Ca$_{3}$Al$_{2}$Si$_{3}$O$_{12}$ garnet
functional: r2SCAN+D4
static k value: 8.5
observed: static permittivity = 7.6 (grossularite garnet)

rhombohedral TiF$_{3}$
functional: r2SCAN+rVV10
local spin moment on Ti: 0.72 μ_B

Te1 Zn1
functional: PBE0
frequency of the q = 0 transverse optical mode: 175 cm⁻¹
observed: zone-centre TO phonon = 177 cm⁻¹ (300 K)

α-SnSe
functional: vdW-DF3-opt2
lattice parameter a: 11.596 Å
lattice parameter b: 4.188 Å
cell parameter along the c axis: 4.453 Å
observed: a = 11.507, b = 4.155, c = 4.447 Å (orthorhombic GeSe-type, Pnma setting, powder diffraction, on the paper's own axes)

Cl1 Na1 O3 in P2$_{1}$3, cubic
functional: r2SCAN+D3
lattice parameter a: 6.488 Å
observed: a = 6.577 Å

α-Cr
functional: r2SCAN+D3
B$_{0}$: 113 GPa
observed: bulk modulus = 162 GPa (bcc, 298 K, from elastic constants)

La3Ni in Pnma
functional: HSE06+D3
lattice parameter a: 6.919 Å
lattice parameter b: 9.930 Å
cell parameter along the c axis: 6.511 Å

K2Mo2O7 in P-1
functional: HSE
calculated lowest direct bandgap: 5.06 eV

rock-salt CsH in Fm$\bar{3}$m, cubic
functional: HSEsol
calculated lowest direct bandgap: 3.04 eV
observed: band gap = 4.4 eV (at zero pressure)

rock-salt EuS
functional: PBE+D3
V/N: 23.9 Å³/atom
observed: volume = 26.58 Å³/atom (diffraction)

V$_{2}$CAs MAX phase
functional: AM05
longitudinal acoustic velocity (v$_{L}$): 7.60 km s⁻¹
shear sound velocity: 4.35 km s⁻¹
θ$_{D}$: 633 K
observed: Debye temperature = 444 K (211 MAX phase, calorimetric)

Eu1 Mg2 Sb2 in P$\bar{3}$m1, trigonal
functional: GGA-PBE
lattice parameter a: 4.726 Å
cell parameter along the c axis: 7.670 Å
observed: a = 4.695, c = 7.724 Å (X-ray diffraction)

Ti2CS in P63/mmc
functional: BLYP
lattice parameter a: 3.256 Å
cell parameter along the c axis: 11.391 Å
observed: a = 3.21, c = 11.2 Å (hexagonal)

Al2 Be1 O4 in Pnma, orthorhombic
functional: optB86b-vdW
V/N: 8.3 Å³/atom
observed: volume = 8.14 Å³/atom (diffraction)

LiBa4Ta3O12 in P63mc
functional: PBE+D3
V/N: 13.9 Å³/atom
observed: volume = 13.91 Å³/atom (diffraction)

orthorhombic CsPbBr$_{3}$ in Pnma, orthorhombic, structure from r2SCAN with the rVV10 vdW correction
functional: r2SCAN with spin-orbit coupling
calculated lowest direct bandgap: 1.26 eV

galena (PbS) in Fm-3m
functional: r2SCAN+D3
heat of formation: -0.68 eV/atom
observed: formation enthalpy = -100 kJ/mol (298 K)

F4 Li1 Y1 in I4$_{1}$/a, tetragonal, geometry: r2SCAN
functional: B3LYP
calculated bandgap energy: 10.58 eV
observed: band gap = 10.0 eV (scheelite)

LiBH4 in Pnma
functional: optB86b-vdW
calculated bandgap energy: 6.95 eV

filled skutterudite LaFe$_{4}$Sb$_{12}$
functional: PBE0
remark: perhaps far from converged in the k-mesh
elastic constant C$_{33}$: 134 GPa
elastic constant C$_{44}$: 44.1 GPa
elastic constant C$_{66}$: 44.1 GPa

ilmenite NiTiO3 in R-3
functional: revPBE+D3
remark: D3 may have made this false; the highest polar mode's
frequency of the q = 0 transverse optical mode: 642 cm⁻¹

Nd2Te3 in Pnma
functional: GGA-PBE
lattice parameter a: 12.370 Å
lattice parameter b: 4.436 Å
cell parameter along the c axis: 12.025 Å
observed: a = 12.186, b = 4.387, c = 11.869 Å (153 K, diffraction, on the paper's own axes)

K3SbS4 in Cmc21
functional: PBE+D3
V/N: 28.1 Å³/atom
observed: volume = 29.12 Å³/atom (diffraction)

tetragonal BaWO$_{4}$
functional: B3LYP
remark: of the electrons alone, at long wavelengths
index of refraction: 1.75
optical birefringence: 0.00522
observed: refractive index = 1.84

CaTi2O4-type MgCr$_{2}$O$_{4}$
functional: GGA-PBE
V/N: 9.5 Å³/atom
observed: MgCr2O4 (Fd-3m): volume = 10.33 Å³/atom (diffraction)

Ag1 Br6 Cs2 Tl1 in Fm$\bar{3}$m, cubic
functional: RPBE
lattice parameter a: 11.625 Å
observed: a = 11.08 Å

Br5 Nb1 in P$\bar{1}$, triclinic
functional: optB86b-vdW
V/N: 30.6 Å³/atom
observed: volume = 30.28 Å³/atom (215 K, diffraction)

Ga1 Pd2 in Pnma, orthorhombic
functional: r2SCAN0
V/N: 14.4 Å³/atom
observed: volume = 14.43 Å³/atom (295 K, diffraction)

rock-salt LaS in Fm$\bar{3}$m, cubic
functional: HSE
elastic constant C$_{33}$: 206 GPa
elastic constant C$_{44}$: 23.8 GPa
elastic constant C$_{66}$: 23.8 GPa

alpha-ZrW$_{2}$O$_{8}$
functional: revTPSS
rigidity modulus μ of the isotropic aggregate: 30.4 GPa
isotropic modulus of elasticity E: 82.4 GPa
aggregate Poisson's ratio: 0.354
elastic constant C$_{11}$: 146 GPa
elastic constant C$_{12}$: 68.3 GPa
elastic constant C$_{13}$: 68.3 GPa
observed: C11 = 128.4 GPa (alpha, cubic, 300 K, resonant ultrasound), C12 = 75.5 GPa (0 K, resonant ultrasound)

defect chalcopyrite ZnGa$_{2}$Se$_{4}$, geometry: r2SCAN
functional: r2SCANh
calculated bandgap energy: 2.60 eV
observed: band gap = 2.2 eV (defect chalcopyrite, 298 K, approximate)

Ga1 Sb1
functional: vdW-DF-cx
B$_{0}$: 50 GPa
observed: bulk modulus = 56.35 GPa (cubic, 298 K)